Computed values

crystal; symmetry; case; lab value; theory; remark; E_vac − E_CBM [eV]
monoclinic InMnI3(001) surface; C2/m; 10.6 Å thick layer; -; PBEsol; not the ground state; 4.15
scheelite-type yttrium vanadate(101) surface; I4_1/a; 13.7 Å thick layer; -; N12; -; 2.90
orthorhombic Y2BiSbO8(010) surface; Cmmm; 3.6 Å thick layer; -; r2SCAN+rVV10; -; 5.17
hexagonal stannous bromide (SnBr2); P6_3/m; (10-10) slab, 14.3 Å thick layer; -; PBEsol; -; 3.74
orthorhombic Ca2CdAsSb(100) surface; Cmc2_1; 6.6 Å thick layer; -; WC; -; 3.52
Bi3AsTe3; P21/m; (010) surface, 4.3 Å film; -; HSE06; -; 4.26
triclinic AlIn2Se3; P1; ultrathin sheet, number of layers: 1; -; r2SCAN+D3(BJ); -; 3.79
rhombohedral In2Al3P5(11-20) surface; R3m; 6.0 Å thick layer; -; PBEsol+D3(BJ); -; 5.04
LaH2Cl; -; neutral La monovacancy (V_La) in a sheet, 72-atom supercell; -; HSE06; doubtful: the cell's symmetry or starting geometry may have kept it from a lower structure; 4.59
CsH2N; -; (110) surface slab, thickness ≈ 10 Å, indices referred to the ordered cell; -; HSE12; -; 0.70
orthorhombic molybdenum dioxydichloride (MoO2Cl2); Pmc2_1; ultrathin sheet, number of layers: 1; -; HISS+SOC; -; 5.87
orthorhombic Rb5ClI4(010) surface; Immm; 10.8 Å thick layer; -; WC; -; 1.11
CaMgBi; I4/mmm; (100) surface, 4.5 Å film; -; PBEsol; -; 3.36
Sn2PtS4Se2; -; neutral Se monovacancy (V_Se) (next to 1 Pt and 2 Sn) in a sheet, 27-atom supercell; -; HSE12; doubtful; 4.57
alpha-tin(II) selenide; Pnma; ultrathin sheet, number of layers: 1; SnSe (orthorhombic (GeS-type, Pnma)): electron affinity 4.03 eV ((100) face, photoemission plus optical absorption); rev-vdW-DF2; -; 3.55
rhombohedral LiAuH2(11-20) surface; R-3m; 7.8 Å thick layer; -; HSE12; -; 3.31
FrYO2; P63/mmc; (11-20) surface, 8.9 Å film; -; HISS; -; 0.81
16H polytype of cadmium(II) iodide; P6_3mc; ultrathin sheet, number of layers: 1; -; rVV10; -; 4.16
orthorhombic BiInS3(001) surface; Pnma; 6.5 Å thick layer; -; r2SCAN+SOC; -; 4.35
MgCuAs; P3m1; (11-20) surface, 8.2 Å film; -; HSE06; -; 3.74
ZrTi2GeO8; Cmm2; (100) surface, 9.7 Å film; -; BEEF-vdW; -; 6.25
orthorhombic GaAl4N5(001) surface; Immm; 7.2 Å thick layer; -; HSE06; -; 3.38
InSbSe3; -; sheet; -; EV93; -; 4.22
tetragonal FrRb2TaTe4(001) surface; I-42m; 9.2 Å thick layer; -; PBEsol; -; 3.37